Simulation summary

Calculations on C14 NbCo2 (space group P63/mmc) with r²SCAN yield a volume of 13.0 Å³/atom. Experimentally, NbCo2 (Fd-3m) has a volume of 12.95 Å³/atom (diffraction).